Pd3Al (space group I4/mcm) | WC | volume per atom 14.5 Å³/atom
fluorite-type strontium chloride, (111) biaxial strain, ε = -2.4% | DFT (PBEsol) | volume per atom 27.1 Å³/atom; vs observed: unstrained SrCl2 (Fm-3m): volume 28.30 Å³/atom (diffraction)
ScY3O (space group Pm-3m) | HSEsol | volume per atom 22.5 Å³/atom
MgLaPdSi2 (space group I-4m2) | HSE12+SOC | volume per atom 19.2 Å³/atom